PBEsol gives SnZn3O4 (space group Cm) an average volume per atom of 13.1 Å3/atom. r2SCAN gives Cu12AlZnBi2 (space group P-6m2) an average volume per atom of 13.9 Å3/atom. PBEsol gives ordered RuGe0.5Si0.5 (space group P21) an average volume per atom of 13.5 Å3/atom. Experiment gives Mg (P63/mmc) a volume of 23.24 Å³/atom (diffraction). PBEsol predicts that hcp magnesium metal (space group P63/mmc) has an average volume per atom of 22.5 Å3/atom. PET-OMat-S (machine-learned potential) predicts that Na3AgLi4Se4 (space group P-43m) has an average volume per atom of 22.1 Å3/atom. When Sb2Te3 (R-3m) is measured, the volume is 31.97 Å³/atom (302 K, diffraction). r²SCAN+rVV10 gives antimony tritelluride (space group Pnma) an average volume per atom of 33.8 Å3/atom. PET-OMat-S (machine-learned potential) gives KLiTiN2 (space group P-4m2) an average volume per atom of 15.6 Å3/atom. Measurements on ZrIr3 (Pm-3m) find a volume of 15.33 Å³/atom (diffraction). LDA gives L12 ZrIr3 (space group Pm-3m) an average volume per atom of 14.9 Å3/atom. r²SCAN+rVV10 gives Sn3GeF8 (space group C2) an average volume per atom of 16.6 Å3/atom. PET-OMAD-S (machine-learned potential) predicts that 2H-gallium(III) antimonide has an average volume per atom of 28.5 Å3/atom. PBE predicts that HfSnO4 (space group Cmmm) has an average volume per atom of 12.7 Å3/atom. PBEsol predicts that In2NbVO6 (space group R-3) has an average volume per atom of 11.6 Å3/atom. In the lab, WO2 (P21/c) shows a volume of 11.09 Å³/atom (diffraction). LDA gives WO2 (space group Fddd) an average volume per atom of 10.5 Å3/atom. PBEsol gives Cs2Pd2PtS4 (space group Fmmm) an average volume per atom of 26.1 Å3/atom. When S (Fddd) is measured, the volume is 25.78 Å³/atom (diffraction). PBE+D3(BJ) predicts that sulphur (space group P3121) (remark: doubtful) has an average volume per atom of 23.9 Å3/atom. PBEsol predicts that NiZnSn2 (space group P-3m1) has an average volume per atom of 18.7 Å3/atom. PET-MAD-S 1.6 (machine-learned potential) gives TiW2CN2 (space group P-6m2) an average volume per atom of 10.1 Å3/atom. rigid-ion Morse (force field) predicts that SnSiGeO6 (space group P1) has an average volume per atom of 16.2 Å3/atom. PBEsol predicts that Pt3Ni3Ge2Si (space group Pm) has an average volume per atom of 13.3 Å3/atom. Experiment gives Sr2ZnWO6 (Fm-3m) a volume of 12.59 Å³/atom (diffraction). LDA predicts that cubic double perovskite strontium zinc tungstate has an average volume per atom of 12.1 Å3/atom. MACE-MPA-0 (machine-learned potential) predicts that Mg2ZnO3 (space group P-3m1) has an average volume per atom of 9.8 Å3/atom. In experiments on BaTiO3 (Pm-3m), the volume is 12.87 Å³/atom (diffraction). AM05 gives cubic barium titanium oxide (space group Pm-3m) an average volume per atom of 12.7 Å3/atom. PBE predicts that Fe2Pt3Ni (space group P2/m) has an average volume per atom of 13.8 Å3/atom. PBE predicts that Mg4SnSi3N8 (space group R3m) has an average volume per atom of 11.9 Å3/atom.